First-principles data

zeta-Fe2N-type CV2(001) surface, d_slab = 5.0 Å | DFT-PBEsol | electronic density of states near the Fermi level (within about 0.2 eV): 0.752 states/eV per atom
tetragonal intermetallic Mg3Sc4Ru(110) surface (P4/mmm), d_slab = 6.8 Å | DFT-r2SCAN | electron work function: 3.49 eV
monoclinic intermetallic Fe3Pt5CoNi (Pm) | BEEF-vdW | net magnetization: 1.37 μB/atom
orthorhombic TaSi2C3(110) surface (Cmc21), d_slab = 9.8 Å | DFT-r2SCAN | electron work function: 3.50 eV
monoclinic intermetallic Pd5Zn6 (C2/m) | PET-OMat-S (machine-learned potential) | incompressibility: 114 GPa
trigonal titanium tin platinum selenide TiSn2PtSe8 (P3m1), In_Sn (site 1 of 2), 1 of 6 replaced | rVV10 (remark: doubtful) | cell spin magnetic moment: 0.125 μB | largest on-site spin moment: 0.043 μB
orthorhombic Al2BiSbO8 (Cmmm) | MACE-MPA-0 (machine-learned potential) | Voigt–Reuss–Hill shear modulus: 101.7 GPa | Hill-averaged Young's modulus: 258.5 GPa | Hill-averaged Poisson ratio: 0.271 | longitudinal sound velocity vl (polycrystalline): 7.125 km s⁻¹ | S-wave velocity of the polycrystalline material: 3.994 km s⁻¹ | elastic Debye temperature θD: 592.8 K
Y2IrNiAl (Imm2) | DFT (LDA) | electronic density of states near the Fermi level (within about 0.2 eV): 0.790 states/eV per atom
orthorhombic intermetallic Ba2Ag3PdZn4 (C222) | SevenNet-0 (machine-learned potential) (remark: doubtful: it relaxed to a cell whose proportions differ from the given one's by over 8%) | formation energy from the elements: -0.33 eV/atom
tetragonal indium gallium aluminum arsenide In2GaAlAs4 (I-42m), Sn_Ga, 1 of 5 replaced | DFT-PBEsol (remark: doubtful) | ΔE_sub: 0.83 eV
Cd8SeTe7 (Pmm2) | Stillinger-Weber (force field) | elastic Debye temperature θD: 195.4 K
monoclinic ordered Zn0.5Cd0.5Se2 (P21/c) | DFT (LDA) | formation energy from the elements: -0.32 eV/atom
monoclinic intermetallic Ca2La2Ru (P2/m), Ni_Ru, 1 of 6 replaced | DFT-PBEsol | ΔE_sub: 0.07 eV
monoclinic calcium magnesium sulfide Ca5MgS6 (C2/m), In_Ca (site 1 of 3), 20% In doping | HSEsol | calculated maximum gap around the Fermi energy: 1.595 eV | calculated ε(lowest unoccupied) − ε(highest occupied): 0.238 eV | cell spin magnetic moment: 1 μB | largest on-site spin moment: 0.349 μB
orthorhombic intermetallic SrMgCu10 (Pmmm), V_Cu[0] (site 2 of 5), 24-atom simulation cell | DFT-HSE06 | electronic density of states near the Fermi level (within about 0.4 eV): 0.272 states/eV per atom
triclinic Sr2SbSnP (P-1), Cd_Sb, 1 of 6 replaced | DFT-HSE06 | calculated maximum gap around the Fermi energy: 0.300 eV | calculated ε(lowest unoccupied) − ε(highest occupied): 0.300 eV | cell spin magnetic moment: 1 μB
monoclinic intermetallic Zr2In (C2/m) | MACE-MPA-0 (machine-learned potential) | atomic volume: 22.5 A^3/atom
monoclinic barium copper oxide Ba2Cu3O5 (C2/m), Li_Cu (4-fold site), 1 of 15 replaced | DFT-PBEsol | ΔE_sub: -1.33 eV
BaRuIrAs2, (100) film, about 8 Å thick, with Co for the outermost Ru | HSEsol (remark: doubtful) | electron work function: 3.80 eV
tetragonal intermetallic PdAu4Ag4 (I4/mmm) | DFT-PBEsol (remark: without LO-TO splitting) | ω_max(Γ): 160 cm⁻¹
Pb6SeS5 (P-62m) | DFT-HSE06 | hole effective mass (harmonic mean over directions): 0.083 mₑ
Janus SnSSe (P3m1), sheet, 5 layers | rev-vdW-DF2 (remark: doubtful: the gap is so narrow that the bands may be inverted) | hole effective mass (harmonic mean over directions): 0.431 mₑ
orthorhombic cesium thallium antimonide Cs2TlSb (Imm2), As_Sb, 1 of 9 replaced | DFT-HSE06 (remark: doubtful) | calculated maximum gap around the Fermi energy: 0.557 eV | calculated ε(lowest unoccupied) − ε(highest occupied): 0.557 eV
orthorhombic intermetallic SrAg2GaSn (Imm2), V_Sr[0], 25-atom simulation cell | r2SCAN+SOC | electronic density of states near the Fermi level (within about 0.4 eV): 0.368 states/eV per atom
orthorhombic molybdenum phosphide MoP2 (Cmc21) | WC | calculated Eg: 0.00 eV; vs expt.: band gap 0 eV (orthorhombic Cmc21, metallic, no gap)
orthorhombic calcium palladium nitride Ca4PdN2 (Cmcm), Ba_Ca (4-fold site), 1 of 16 replaced | DFT-HSE06 | ΔE_sub: 0.62 eV
rhombohedral SrLaAsS(11-20) surface (R3m), d_slab = 4.3 Å | DFT-PBEsol | ionization potential (IP): 3.78 eV
orthorhombic calcium zirconium oxide Ca2ZrO4 (Pbam) | DFT-PBEsol | atomic volume: 13.0 A^3/atom
trigonal BaMnP2S8 (P-3) | DFT-PBEsol | largest on-site spin moment: 2.495 μB
tetragonal zirconium titanium chromium nitride Zr2Ti2CrN5(110) surface (I4/mmm), d_slab = 6.6 Å | DFT-PBEsol | net magnetization: 0.29 μB/atom
monoclinic Cd2ZnS2Te(010) surface (Cm), d_slab = 8.3 Å | DFT-PBEsol | surface formation energy: 0.31 J/m2
VRu3Si2 (P4/mmm), neutral Ru-on-V antisite, 24-atom cell, from the pure elements | PET-OMat-S (machine-learned potential) | defect formation energy: 0.99 eV